C10H18Br2N4S2Sn (P-1), pressure: 2 GPa
functional: rVV10
mean atomic volume: 10.1 Å³/atom
observed: C10H18Br2N4S2Sn (P-1) at ambient pressure: volume = 11.75 Å³/atom (293 K, diffraction)

Ru6Ag6CuNi3 (Fmm2)
functional: PET-OMat-S (machine-learned potential)
mean atomic volume: 14.5 Å³/atom

C6H16Al2Cl4N2 (P-1)
functional: HSE06+D3
mean atomic volume: 11.4 Å³/atom

LuHgPb (P63/mmc)
functional: DFT (r2SCAN)
remark: doubtful: the cell's symmetry or starting geometry may have kept it from a lower structure
mean atomic volume: 25.4 Å³/atom

Cu2ZnO4 (I41/a), (001) plane strained biaxially by +1.2%
functional: DFT (PBEsol)
mean atomic volume: 9.8 Å³/atom

CaCu2Se4 (I41/a), at 1 GPa
functional: MACE-MPA-0 (machine-learned potential)
mean atomic volume: 22.9 Å³/atom

Ir4ZnGa3 (P4/mmm)
functional: DFT (r2SCAN)
mean atomic volume: 13.7 Å³/atom

Nb4Ti4Ru4Al3Ga (P-43m)
functional: DFT (PBEsol)
mean atomic volume: 15.2 Å³/atom

seleninyl fluoride (SeOF2) (Pca21)
functional: rev-vdW-DF2
mean atomic volume: 15.5 Å³/atom
observed: volume = 16.44 Å³/atom (diffraction)

HfAuNi4 (F-43m)
functional: DFT (PBEsol)
mean atomic volume: 12.6 Å³/atom

TiVN2 (C2/m), under uniaxial strain of +1.5% in the [001] direction
functional: GFN1-xTB (tight binding)
mean atomic volume: 8.4 Å³/atom

rhombohedral bismuth (R-3m), under uniaxial strain of +0.75% in the [11-20] direction
functional: PET-OMat-S (machine-learned potential)
mean atomic volume: 36.7 Å³/atom
observed: unstrained Bi (R-3m): volume = 35.38 Å³/atom (diffraction)

C4H5N3O2 (P1), at 8 GPa
functional: r2SCAN+D3(BJ)-ATM
mean atomic volume: 7.3 Å³/atom
observed: C4H5N3O2 (P1) at ambient pressure: volume = 9.69 Å³/atom (105 K, diffraction)

Hf4IrRh3As4 (P-43m)
functional: PET-OMAD-S+D3(BJ) (machine-learned potential)
mean atomic volume: 17.8 Å³/atom

Mg3Sn2Se2Te3 (C2/m)
functional: MACE-MPA-0 (machine-learned potential)
mean atomic volume: 27.0 Å³/atom

Heusler Co2MnGa (Fm-3m)
functional: r2SCAN-L
mean atomic volume: 11.5 Å³/atom